DFT results

The (100) surface of KLaTiO4 [P4/nmm] (5.7 Å film) was studied in GGA-PBEsol, where its surface energy σ equals 0.95 J/m^2.

Within DFT-LDA, the (10-10) face of greenockite (cadmium(II) sulfide) (thickness t = 3.6 Å) is found to have a conduction band minimum below the vacuum level of 4.16 eV. Experimentally, CdS (P63mc) has an electron affinity of 4.8 eV (single crystal, photoemission).